Simulation summary

Ba3CrO5 in I4/mcm / r2SCAN+U / shear modulus 38 GPa / Young's modulus 99 GPa
C14 TiZn2 / r2SCAN / shear modulus 78.7 GPa / Young's modulus 193 GPa
MoZn7 in Fm-3m, (110) surface / r2SCAN / work function 4.27 eV
half-Heusler lithium zinc phosphide / r2SCAN+rVV10 / net magnetic moment 0.00 μB/atom
La4BiTe3 in I4/mmm / r2SCAN / bulk modulus 56 GPa
wurtzite indium(III) arsenide in P63mc / HSE06 / computed band gap 0.47 eV; vs measured: InAs (wurtzite, P63mc): band gap 0.44 eV (nanostructure, 300 K, polarized photocurrent spectroscopy)
Cu2MgSiTe3S in Cm / HSE06 / computed band gap 1.78 eV
monazite-type lanthanum arsenate (011) in P21/c / r2SCAN / ionization energy 7.40 eV